CdHe2TiF6 [Fm-3m, #225] by LDA → ν_VRH 0.367, longitudinal sound velocity vl (polycrystalline) 5.874 km s⁻¹, polycrystalline shear wave velocity 2.695 km s⁻¹, Debye temperature derived from elastic moduli 384.4 K
Ti3WAl4 [C2, #5] by r2SCAN+SOC → calculated band gap 0.00 eV
SiC [P3m1, #156], uniaxially strained by +3% along [11-20] by HSE06+BSE → refractive index n at 589 nm with electron-hole interaction 2.723; vs measured: unstrained SiC (wurtzite, P63mc): refractive index 2.654
LiNbO3-type MgTiO3 by PBEsol → lowest zone-centre optic mode frequency (negative when imaginary) 239.8 1/cm, mean electronic dielectric constant ε∞ 5.146, mean phonon thermal conductivity κph at a temperature of 300 K 11.32 W/m-K, κ_lat ⊥ c at room temperature 11.41 W/m-K, c-axis phonon thermal conductivity κph at room temperature 11.13 W/m-K, average lattice thermal conductivity of the isotopically pure crystal at room temperature 11.43 W/m-K; vs measured: MgTiO3 (R-3): thermal conductivity 6.7 W/(m K) (ceramic, 298 K, 1.7% porosity), thermal conductivity 7.53 W/(m K) (commercial dielectric ceramic grade)
SnSiGe2 [Pmn21, #31] by HSE06 → volume 25.0 Å3/atom
ZnInAlS4 [I-4, #82], -3% (100) biaxial strain by PBEsol → energy relative to the unstrained structure 8.380 meV/atom, average in-plane stress (tensile positive) -2.130 GPa
Cs2H4AsP [Imm2, #44] by RPA@r2SCAN → formation energy per atom -0.33 eV atom⁻¹
beta-Nb2N [P-31m, #162] by PET-OMat-S (machine-learned potential) → volume 13.8 Å3/atom
NiLi7 [Fm-3m, #225] by r²SCAN → formation energy per atom 0.12 eV atom⁻¹
CaLaCoCu [Amm2, #38] by r²SCAN → formation energy per atom 0.06 eV atom⁻¹
Bi2O2Se [I4/mmm, #139], ε_biax = +3% in the (110) plane, all other strains zero by B1WC → calculated band gap 1.08 eV
CsRbCaCl2Br2 [I4mm, #107] by PBEsol → CBM effective mass 0.38 m_0
LiZn2GaPb [I-4m2, #119] by HSE06 → volume 21.8 Å3/atom
MgCdTe2 [P-4m2], +1.2% biaxial strain in the (001) plane by HSE06 → calculated lowest direct bandgap 2.247 eV, energy relative to the unstrained structure 1.007 meV/atom, average in-plane stress (tensile positive) 0.471 GPa
ZrS2 [P63mc, #186], -1.5% (0001) biaxial strain by HSE06+D3 → lowest zone-centre optic mode frequency (negative when imaginary) 16.13 1/cm
LiNbO3-type ZnGeO3, uniaxially strained by +1% along [11-20] by r²SCAN → energy relative to the unstrained structure 0.964 meV/atom, longitudinal stress in uniaxial tension (+) or compression (−) 3.269 GPa
Ag2LaSi2 [P4/mmm, #123] by HSE06 → volume 19.9 Å3/atom; vs measured: Ag2LaSi2 (I4/mmm): volume 19.63 Å³/atom (diffraction)
Li2ClI [I-42d] by PET-OMat-S (machine-learned potential) → formation energy per atom -1.65 eV atom⁻¹
KCu2SbSe4 [I-42m] by PET-OMat-S (machine-learned potential) (remark: without LO-TO splitting) → highest-frequency Γ mode without LO–TO splitting 221 1/cm
β-Ti3Au [Pm-3n, #223] by PBEsol → EPC constant λ 0.382, electron mean free path λ (300 K) 3.865 nm
Sc2HfN2 [Immm, #71] by r²SCAN → mass density 7.063 g/cc, mean NN distance 2.212 Å, lattice parameter along the a axis 3.197 Å, lattice constant b 4.485 Å, cell length c 9.721 Å, mean Hf-site bond distance (CN = 4) 2.244 Å
Ru3Ge2 [P-3m1] by PBEsol → intrinsic resistivity at 300 K 33.2 μΩ-cm
Cs2GaF5 [P4/mmm] by PET-MAD-S 1.6 (machine-learned potential) → formation energy per atom -3.07 eV atom⁻¹
CsAuClF2 [C2/m, #12] by PBEsol+D3(BJ) (remark: doubtful) → harmonic mean of the directional hole effective masses 2.343 m_0